Simulation summary

Ag5Rh2F12 in C2/m was studied in r²SCAN shifted to the HSE06 gap, where its calculated absorption onset energy minus bandgap equals 0.06 eV, its direct absorption onset at α = 10 μm⁻¹ equals 1.93 eV and its maximum theoretical PV efficiency for a 0.5-micrometer-thick absorber (direct absorption only) equals 23.4 %. Within r²SCAN, PdScSn in No. 189 is found to have an unscreened free-electron (Drude) plasma energy of 2.93 eV, a smallest eigenvalue of the unscreened plasma frequency tensor of 1.25 eV, a position of the lowest plasmon resonance of 13.37 eV, an opaque-surface solar absorptance α_sol of 45 %, a T_lum (film thickness 10 nm) of 19 % and a spectral extent of optical hyperbolicity of 0.16 eV. Within HSE06, FGaS in No. 31 is found to have a calculated minimum vertical gap between the valence and conduction bands of 4.87 eV and a calculated E_gap with SO coupling of 4.79 eV. Br6Fr2InK in No. 225 was studied in r²SCAN+rVV10, where its mean atomic volume equals 38 Å³ per atom. Within r²SCAN+rVV10, CsAuPaTe3 in Cmcm is found to have a number of 5p electrons per cesium atom in filled states of 6.0, an occupied Cs 5p band center relative to the valence band maximum of -9.22 eV, a number of 5d electrons per gold atom in filled states of 9.7, an occupied Au 5d band center relative to the valence band maximum of -4.45 eV, a number of 6d electrons per protactinium atom in filled states of 2.6 and a number of 5f electrons per protactinium atom in filled states of 1.9. Within r²SCAN, HfTaRu2 in Fm-3m is found to have a density of electronic states at εF of 0.76 per eV per atom. Fe7MnO32P8 in No. 6 was studied in r²SCAN+U, where its conduction-band density-of-states effective mass equals 4.7 m_e, its electron effective density of states (Nc) at room temperature equals 2.6e+20 cm⁻³, its CB1–CB2 separation within the CBM spin channel equals 0.62 eV, its energy of the opposite-spin conduction band minimum above the CBM equals 0.67 eV, its hole effective mass equals 24 m_e and its m*_DOS,h equals 6.3 m_e. AlLa3Sn2 in No. 62 was studied in r²SCAN, where its calculated bandgap energy equals 0.0 eV. Within r²SCAN + spin-orbit coupling, AtBr2Sb in No. 12 is found to have a valence-band spin splitting of 0.00 meV, a linear spin-splitting coefficient for holes of 0.00 eV Å, a magnitude of the conduction-band spin splitting of 0.00 meV and a CB spin-splitting coefficient α of 0.00 eV Å. CuPd15Zn4 in No. 123 was studied in r²SCAN, where its mean atomic volume equals 14 Å³ per atom. Within r²SCAN, Ca4Cu3Rh in No. 25 is found to have a real part ε1 of the complex permittivity for 633 nm light of -4.8 and an imaginary permittivity ε″ at 633 nm of 13. AgAuSe2 in No. 14 was studied in r²SCAN, where its elastic constant C11 equals 66.8 GPa, its elastic constant C12 equals 41.6 GPa, its elastic constant C13 equals 41.3 GPa, its elastic constant C22 equals 43.6 GPa, its elastic constant C23 equals 34.9 GPa and its elastic constant C33 equals 71.7 GPa. Cu2P2Sr in No. 139 was studied in r²SCAN, where its real part ε1 of the complex permittivity for 633 nm light equals 6.9 and its imaginary permittivity ε″ at 633 nm equals 13. Within r²SCAN, NaSrCd2F8 in Pmmm is found to have a density of electronic states at εF of 0.58 per eV per atom. Rh2ZnIn in P4/mmm was studied in r²SCAN, where its unscreened free-electron (Drude) plasma energy equals 5.43 eV, its smallest eigenvalue of the unscreened plasma frequency tensor equals 5.13 eV, its position of the lowest plasmon resonance equals 13.14 eV, its plasmonic figure of merit −ε′/ε″ at 633 nm equals 0.02, its opaque-surface solar absorptance α_sol equals 43 % and its T_lum (film thickness 10 nm) equals 26 %. Within r²SCAN, AuPd2Sn2 in No. 156 is found to have a 450 nm reflectance of 53 %, a 550 nm reflectance of 63 %, a 633 nm reflectance of 67 % and a 650 nm reflectance of 67 %. Within r²SCAN+rVV10, Rb2PtP2 in Cmcm is found to have an E(VB) − E(VB−1) of 0.91 eV. LiO2 in Pbca was studied in r²SCAN, where its electron effective mass along [100] equals 1.6 m_e, its me* along c equals 28 m_e and its conduction-band effective mass along b equals 36 m_e. RbMgMnCl5 in C2/c was studied in r²SCAN+U+rVV10, where its calculated minimum vertical gap between the valence and conduction bands equals 4.94 eV. Within r²SCAN+U, tetragonal Cr2CuO4 in No. 141 is found to have a number of 3d electrons per copper atom in filled states of 9.3, an occupied Cu 3d band center relative to the valence band maximum of -2.16 eV, a number of 3d electrons per chromium atom in filled states of 4.1, an occupied Cr 3d band center relative to the valence band maximum of -2.71 eV, a number of 2p electrons per oxygen atom in filled states of 5.0 and an occupied O 2p band center relative to the valence band maximum of -4.30 eV. FeCoAlSi in F-43m was studied in r²SCAN, where its density of electronic states at εF equals 0.21 per eV per atom. Cl3O8Rb3S2Sn2 in No. 12 was studied in r²SCAN, where its mh* (∥ b) equals 0.41 m_e and its hole eff. mass (c direction) equals 2.9 m_e. FePd2Sc3 in No. 123 was studied in r²SCAN, where its ΔEf equals -0.6 eV atom⁻¹. HfMg3Ni4 in No. 123 was studied in r²SCAN, where its average Bader charge of Mg equals 1.56 e, its average Bader charge of Hf equals 1.43 e and its average Bader charge of Ni equals -1.53 e. Within r²SCAN, As2AuCa2Pd in No. 187 is found to have a 3d-projected local density of states at the Fermi level per eV per calcium atom of 0.099, a 4d-projected local density of states at the Fermi level per eV per palladium atom of 0.28, a 5d-projected local density of states at the Fermi level per eV per gold atom of 0.067, a 4s-projected local density of states at the Fermi level per eV per arsenic atom of 0.016 and a 4p-projected local density of states at the Fermi level per eV per arsenic atom of 0.30. BrCl2Rb in No. 166 was studied in r²SCAN+rVV10, where its hull distance equals 0.0 meV per atom, its crystal binding energy relative to isolated atoms equals 2.51 eV atom⁻¹ and its density equals 3.36 g/cm^3. Experiment gives Ca2InSbO6 (P21/c) a band gap of 4.5 eV (powder, diffuse reflectance). Ca2InSbO6 in P21/c was studied in r²SCAN + spin-orbit coupling, where its SOC-corrected r2SCAN band gap equals 3.16 eV. Within r²SCAN, Au3Ca3In in No. 12 is found to have a mean atomic volume of 25 Å³ per atom. Within r²SCAN, Ca4RhPd in C2/c is found to have an average Bader charge of Ca of 1.19 e, an average Bader charge of Rh of -2.25 e and an average Bader charge of Pd of -2.49 e. N5Sc4Ta in No. 71 was studied in r²SCAN, where its imaginary part of the interband dielectric function at 0.5 eV equals 4.0, its imaginary part of the interband dielectric function at 0.75 eV equals 12, its imaginary part of the interband dielectric function at 1 eV equals 26, its imaginary part of the interband dielectric function at 1.25 eV equals 20, its imaginary part of the interband dielectric function at 1.5 eV equals 7.5 and its imaginary part of the interband dielectric function at 2 eV equals 2.1. W2Al in P-3m1 was studied in r²SCAN, where its average Bader volume of W equals 19.3 Å3 and its average Bader volume of Al equals 8.0 Å3. Within r²SCAN, AlCa2P3Pt7 in No. 119 is found to have a 3d-projected local density of states at the Fermi level per eV per calcium atom of 0.14, a 5d-projected local density of states at the Fermi level per eV per platinum atom of 0.30, a 3p-projected local density of states at the Fermi level per eV per aluminum atom of 0.11 and a 3p-projected local density of states at the Fermi level per eV per phosphorus atom of 0.30.